compound; space group; system; functional; remark; volume [Å³/atom]; measured
Ti3Co3Ge2Si; P-6; -1% biaxial strain in the (0001) plane; SevenNet-0 (machine-learned potential); -; 13.4; -
tetragonal MoGeSi; I4mm, No. 107; -; DFT-PBE; -; 14.6; -
cubic SrSi₂; P4₁32, No. 213; -; PET-OMAD-S (machine-learned potential); -; 22.8; volume = 23.04 Å³/atom (diffraction)
monoclinic ReMo₂WS₈; Cm, No. 8; -1.5% [010] uniaxial strain; GFN1-xTB (tight binding); doubtful: it relaxed to a cell whose proportions differ from the given one's by over 8%; 17.3; -
C; R-3m; +1% uniaxial strain along [11-20]; DFT (LDA); -; 8.7; unstrained C (Fd-3m): volume = 5.67 Å³/atom (diffraction)
cubic WCl₆; Im3̄m, No. 229; (001) in-plane biaxial strain of -0.5%; r2SCAN+rVV10; -; 33.6; unstrained WCl6 (R-3): volume = 25.50 Å³/atom (diffraction)
orthorhombic Zn₄SnO₅; Imm2, No. 44; -; DFT-PBEsol; -; 13.0; -
hexagonal Pb₂W; P6₂22, No. 180; (0001) in-plane biaxial strain of +2%; DFT-PBEsol; -; 22.2; -
monoclinic Si₂GeSn; Cm, No. 8; -3.6% [100] uniaxial strain; MACE-MPA-0 (machine-learned potential); -; 24.2; -
rhombohedral ScLiF₄; R3̄m, No. 166; under 1.5 GPa pressure; PET-MAD-S 1.6 (machine-learned potential); -; 10.7; -
4H-Ag; -; -; DFT-PBEsol; -; 16.7; volume = 18.04 Å³/atom (diffraction)
cubic OsNa₂Br₆; Fm3̄m, No. 225; -; DFT-PBEsol; -; 28.1; -
cubic In₂Pt; Fm3̄m, No. 225; under 2 GPa pressure; SevenNet-0 (machine-learned potential); -; 22.3; In2Pt (Fm-3m) at ambient pressure: volume = 21.37 Å³/atom (diffraction)
rhombohedral LaBa₂SbO₆; R3̄, No. 148; -; DFT-PBE; -; 16.5; -
NaAlTe2; I4/mcm; -; DFT-PBE; -; 30.2; -
hexagonal AlZr₆SiC₄; P6̄m2, No. 187; -; MACE-MPA-0 (machine-learned potential); -; 15.6; -